First-principles data

PBEsol predicts that MgZn5Se6 (R3) has a volume per atom of 22.9 A^3/atom.
WC gives IrGe (Pnma) a near-Fermi-level density of states (DOS, window half-width ≈ 0.4 eV) of 0.514 states/eV per atom.
HSE06 gives NbCs2O3F (I4mm) (remark: doubtful) an average electron effective mass of 0.46 m_0.
HSE06 predicts that BaSiP2O8 (C2/m) (-0.8% (001) biaxial strain) has a volume per atom of 12.4 A^3/atom.
rSCAN gives TaMoTiC3 (P3m1) (uniaxially strained by -3% along [0001]) a near-Fermi-level density of states (DOS, window half-width ≈ 0.2 eV) of 0.389 states/eV per atom.
HSE06 predicts that SrAg2GeS4 (Pmn21) (-1.5% biaxial strain in the (100) plane) has an a of 9.270 angstrom, a b-axis length of 6.555 angstrom, a c of 6.396 angstrom, a density ρ of 4.309 g/cm3, an average nearest-neighbor distance of 2.380 angstrom and a minimum first-shell coordination distance d_min of S of 2.195 angstrom. Measurements on unstrained SrAg2GeS4 (tetragonal, I-42m) find a density of 4.688 g/cm³ (calculated from X-ray cell).
PBEsol+SOC predicts that NiPt3 (P6_3/mmc) (at a pressure of 8 GPa) has a calculated Eg of 0.00 eV.
HSE06+D3(BJ) predicts that elemental bromine (Br) (I4/mmm) has a near-Fermi-level density of states (DOS, window half-width ≈ 0.2 eV) of 0.330 states/eV per atom and a mean carrier speed at the Fermi energy of 16.61 10⁵ m/s.
r²SCAN+rVV10 gives Al4NiYSi2 (R-3m) a formation enthalpy of -0.49 eV atom⁻¹.
PBEsol predicts that Ba4SSe3 (R-3m) has a θD from elastic constants of 221.7 K.
r²SCAN predicts that Pd5PtAs (P4/mmm) (-1.5% (001) biaxial strain) has a near-Fermi-level density of states (DOS, window half-width ≈ 0.2 eV) of 0.591 states/eV per atom, an energy relative to the unstrained structure of 5.120 meV/atom and an average in-plane normal stress (+ tensile, − compressive) of -3.400 GPa.
HISS predicts that InCo6Fe5 (Immm) (-1.6% (001) biaxial strain) has a near-Fermi-level density of states (DOS, window half-width ≈ 0.4 eV) of 0.145 states/eV per atom, a spin polarization near the Fermi level of 45.37 % and a maximum spin magnetic moment on a single atom of 3.318 μ_B.
PBEsol gives Ba3Bi2Se7 (I4/mmm) a near-Fermi-level density of states (DOS, window half-width ≈ 0.4 eV) of 0.520 states/eV per atom.
PBEsol gives tetragonal IrTi a volume per atom of 14.6 A^3/atom. Experiment gives IrTi (P4/mmm) a volume of 14.74 Å³/atom (diffraction).
SevenNet-l3i5+D3(BJ) (machine-learned potential) predicts that C18H10Cl2N2 (P2_1/c) (remark: doubtful: it relaxed to a cell whose proportions differ from the given one's by over 8%) has a volume per atom of 10.0 A^3/atom. As measured, it has a volume of 10.05 Å³/atom (113 K, diffraction).
PET-MAD-S 1.6 (machine-learned potential) gives TlPbI3 (Cmcm) (+1.2% biaxial strain in the (001) plane) a volume per atom of 42.8 A^3/atom. Experimentally, unstrained TlPbI3 (Cmcm) has a volume of 40.81 Å³/atom (diffraction).
rev-vdW-DF2 gives VZrS2Se2 (P-3m1) (+1% (0001) biaxial strain) a magnetic moment of 0.17 μB/atom.
r²SCAN gives TiYF6 (Fm-3m) (-0.5% (110) biaxial strain) a density ρ of 2.947 g/cm3.
PET-MAD-S 1.6 (machine-learned potential) predicts that HfPo (F-43m) has a formation enthalpy of 0.67 eV atom⁻¹.
HSE12s gives Fe2YBaO5 (P4/mmm) (remark: not the ground state) a calculated Eg of 0.00 eV.
MACE-MPA-0 (machine-learned potential) predicts that MnPt5 (Cmmm) has a formation enthalpy of -0.26 eV atom⁻¹.
r²SCAN gives CsCl-type lead monotelluride (at a pressure of 3 GPa) a volume per atom of 29.8 A^3/atom. In the lab, PbTe (Fm-3m) at ambient pressure shows a volume of 33.36 Å³/atom (120 K, diffraction).
PBEsol+D3 gives SnAlTe3 (P-31m) an average electron effective mass of 0.08 m_0.
PBEsol predicts that Pt2Co3 (P-3m1) (at the lattice parameters of Co3Ni2) has an average nearest-neighbor distance of 2.340 angstrom and a mean Pt-site bond distance (CN = 12) of 2.558 angstrom.
r²SCAN gives ScFe4Ga (F-43m) (spins parallel) a magnetic moment of 1.48 μB/atom.
evGW0@PBEsol predicts that LaSO (Cmce) has a threshold energy for strong absorption (10 per micrometer) of 5.679 eV, a reflectance at 589 nm of 13.53 %, an index of refraction n for 589 nm light of 2.163, an optical extinction coefficient at a wavelength of 589 nm of 0.000, an index of refraction n for 193 nm light of 2.966 and an optical extinction coefficient at a wavelength of 193 nm of 0.492.
PBEsol predicts that CrV4Ti (F-43m) has an incompressibility of 184 GPa.
LAK gives AISe (AgInSe2) (P4_2/m) an average electron effective mass of 0.42 m_0.
r²SCAN gives a two-dimensional crystal of copper dichloride (CuCl2) (in-plane uniaxial ε = -2.4%, ⊥ shortest lattice translation) a transverse in-plane strain ε_trans of 0.214 %.
LDA predicts that In2Al4As3Bi3 (P3m1) has a volume per atom of 28.7 A^3/atom.
PBEsol predicts that VRuO3 (R-3) (remark: doubtful: the smearing may have much effect on the result) has a magnetic moment of 0.20 μB/atom.
r²SCAN predicts that WRu4Al3 (I4/mmm) has an a of 4.263 angstrom, a c of 12.03 angstrom, a density ρ of 10.16 g/cm3 and an average nearest-neighbor distance of 2.594 angstrom.